Compound, Symmetry, measured, Functional, Average volume per atom [Å^3/atom]
β-AlGaO3, C2/m, -, MACE-MPA-0 (machine-learned potential), 10.4
hexagonal Si2CGe, P63mc, -, SevenNet-0 (machine-learned potential), 14.8
tetragonal TiNbCN, I-4m2, -, LDA, 10.1
orthorhombic NaAgSc2TeSe3, Pmmm, -, PBE, 23.0
tetragonal Pb4SeSTe2, P4/mmm, -, GFN1-xTB (tight binding), 27.7
chalcopyrite CdSnAs2, -, -, PET-OMAD-S (machine-learned potential), 28.0
rhombohedral PtAgCu3, R3m, -, PBE, 14.0
B1 InP, -, InP (F-43m): volume = 25.41 Å³/atom (diffraction), revPBE, 22.1
rhombohedral Pb2SSe, R-3m, -, PBE, 28.5
rock-salt YN, Fm-3m, volume = 14.50 Å³/atom (diffraction), LDA, 14.0
monoclinic In3Ga2AlN6, Cm, -, PBEsol, 13.1
monoclinic In2GaAl2As5, Cm, -, PBEsol, 24.8
Zr2SSe2Te, Pm, -, PBE+D3(BJ), 25.2
LaCoAl4, Pmma, volume = 18.40 Å³/atom (diffraction), PBEsol, 17.7
NbAs2, C2/m, "volume = 18.01 Å³/atom (295 K, diffraction)", LDA, 17.3
trigonal VS2, P-3m1, -, LDA, 15.5
orthorhombic TaW3Mo, Fmm2, -, EAM (force field), 16.2
La2HfTiO7, Imma, -, MACE-MPA-0 (machine-learned potential), 13.7
trigonal La2YLuO6, P3m1, -, MACE-MPA-0 (machine-learned potential), 14.9
monoclinic Pb3Ge8Si3, Cm, -, PET-OMat-S (machine-learned potential), 26.3
zinc blende InN, -, InN (P63mc): volume = 15.39 Å³/atom (diffraction), CHGNet 0.3.0 (machine-learned potential), 16.1
NaNbO3, R3c, "volume = 11.93 Å³/atom (84 K, diffraction)", PET-OMAD-S (machine-learned potential), 12.0
monoclinic W3Ge2Si4, C2/m, -, PET-MAD-S 1.6 (machine-learned potential), 13.9
Mg3Zn2O5, Immm, -, r2SCAN, 9.5
tetragonal BaSr3Zr2Sn2O12, I4mm, -, rigid-ion Morse (force field), 14.1
rhombohedral ScYO3, R32, -, PBEsol, 12.9
SiGe7, R3, -, PBE, 21.1
rhombohedral CuAg3O2, R-3m, -, MACE-MPA-0 (machine-learned potential), 17.2
vacancy-ordered double perovskite Rb2PdCl6, -, volume = 27.69 Å³/atom (diffraction), PBEsol, 26.6
ScGaO3, R-3, -, PBE, 11.1
rock-salt HfN, Fm-3m, volume = 11.53 Å³/atom (diffraction), WC, 11.5
chalcopyrite CuGaS2, -, volume = 18.72 Å³/atom (diffraction), PET-OMat-S (machine-learned potential), 19.1